Computed values

## calcium manganese antimonide (CaMnSb2) (P4/nmm), -1.5% biaxial strain in the (001) plane
TASK results
largest single-site spin moment (m_max): 4.289 Bohr magnetons

## lithium iron tin oxide (LiFeSn2O6) (R3), spins 120° spiral
PBEsol results
largest single-site spin moment (m_max): 3.947 Bohr magnetons
energy referenced to the calculation started from parallel spins: -3.923 meV per Fe atom

## gadolinium yttrium oxide (GdYO4) (Cm)
r2SCAN results
largest single-site spin moment (m_max): 6.748 Bohr magnetons

## cesium chromium oxide (Cs3CrO8) (I-42m)
PBEsol results
largest single-site spin moment (m_max): 1.100 Bohr magnetons
median optical excitation energy: 8.521 eV

## Al2InVBa2S8 (P-42m)
B1WC results
largest single-site spin moment (m_max): 1.881 Bohr magnetons

## LiMgFeO3 (Imm2), +1.5% uniaxial strain along [001], other dimensions held
HSE06 results
largest single-site spin moment (m_max): 4.167 Bohr magnetons

## ZnRuLaSr3O8 (Amm2), +1.6% biaxial strain in the (100) plane, other dimensions held
HSE06 results
largest single-site spin moment (m_max): 2.129 Bohr magnetons

## Fe-Pd-Cu compound FePd2Cu (I4/mmm), spins parallel
PBEsol results
largest single-site spin moment (m_max): 3.152 Bohr magnetons
DOS near E_F (about ±0.4 eV): 0.589 states/eV per atom
near-E_F spin polarization: -50.43 %

## C20H16Br4FeS8Se8 (P-1), -2.4% biaxial strain in the (010) plane
HSE06+D3(BJ) results
largest single-site spin moment (m_max): 3.997 Bohr magnetons

## CoK5SeO2 (P4/mmm)
DD-r2SCANH results
largest single-site spin moment (m_max): 1.966 Bohr magnetons

## CuFeS2 (I-4), +4.5% uniaxial strain along [001], other dimensions held
r2SCAN results
largest single-site spin moment (m_max): 3.341 Bohr magnetons
experiment: unstrained CuFeS2 (chalcopyrite, tetragonal, I-42d): ordered moment 3.85 μB (for Fe, powder neutron diffraction)

## rubidium rhenium chloride (Rb2ReCl6) (Fm-3m)
r2SCAN results
largest single-site spin moment (m_max): 2.488 Bohr magnetons
median optical excitation energy: 9.362 eV

## KFeSe2 (C2/c)
PBEsol results
largest single-site spin moment (m_max): 2.692 Bohr magnetons
experiment: ordered moment 3 μB (for Fe, moment perpendicular to chain)

## CuMn2IO6 (R3)
HISS results
largest single-site spin moment (m_max): 4.203 Bohr magnetons

## SnCoFeCuGe (Pmma), spins parallel
r2SCAN results
largest single-site spin moment (m_max): 2.402 Bohr magnetons

## SrRuTeO6 (P312)
r2SCAN+SOC results
largest single-site spin moment (m_max): 1.527 Bohr magnetons
magnitude of the largest atomic orbital magnetic moment: 0.030 Bohr magnetons

## Pt3VSe5Te3 (P3m1)
HSE06 results
largest single-site spin moment (m_max): 1.991 Bohr magnetons

## NiOF3 (C2/m), -0.8% uniaxial strain along [010]
r2SCAN+rVV10 results
largest single-site spin moment (m_max): 2.046 Bohr magnetons
σ (uniaxial, tension positive): -0.919 GPa

## Sr3NiN2O (P4/mmm), on the lattice of Ba3NiN2O
SOGGA results
largest single-site spin moment (m_max): 0.978 Bohr magnetons

## strontium osmium rhodium oxide (Sr2OsRhO6) (R-3)
r2SCAN results
largest single-site spin moment (m_max): 1.924 Bohr magnetons

## Ce-Pd-In compound Ce2PdIn8 (P4/mmm)
PBEsol results
largest single-site spin moment (m_max): 0.505 Bohr magnetons

## Mn2K2STeSe (Cm)
HSE06 results
largest single-site spin moment (m_max): 4.465 Bohr magnetons

## FeSO4 (C2/c)
PBEsol results
largest single-site spin moment (m_max): 3.587 Bohr magnetons
experiment: FeSO4 (orthorhombic, Cmcm): ordered moment 4.1 μB (for Fe, 4.2 K)

## BiNdSbO4Br (I4/mmm), on the lattice of NdBiSbO4I
HSE06 results
largest single-site spin moment (m_max): 2.829 Bohr magnetons

## calcium manganese iodide (Ca2MnI6) (P-31m), at 0.5 GPa
rev-vdW-DF2 results
largest single-site spin moment (m_max): 4.339 Bohr magnetons
MAE per atom (> 0 for easy axis): -0.008 meV atom⁻¹
magnetocrystalline anisotropy energy per unit volume (positive values favor an easy axis): -0.035 MJ/m³
element-resolved orbital moment for the most magnetic element: 0.028 Bohr magnetons

## NiMnSeS3 (Cm)
HSE06 results
largest single-site spin moment (m_max): 3.320 Bohr magnetons

## hexagonal NiCsF3, spins ferromagnetic
r2SCAN results
largest single-site spin moment (m_max): 1.732 Bohr magnetons
experiment: NiCsF3 (P63/mmc): ordered moment 2.26 μB (for Ni, neutron diffraction)

## vanadium hafnium tantalum oxide (VHfTaO6) (P4_2nm)
LAK results
largest single-site spin moment (m_max): 1.835 Bohr magnetons

## magnesium manganese oxide (MgMnO2) (P2_1/m), +1.5% shear strain between [100] and [010]
mBJ results
largest single-site spin moment (m_max): 4.467 Bohr magnetons

## SrVF6 (R-3m), spins alternating (10-11) planes
TASK results
largest single-site spin moment (m_max): 1.045 Bohr magnetons

## thallium manganese fluoride (Tl2MnF6) (P-3m1)
TM results
largest single-site spin moment (m_max): 2.703 Bohr magnetons

## yttrium iridium oxide (Y6IrO12) (R-3)
HSE06 results
largest single-site spin moment (m_max): 1.752 Bohr magnetons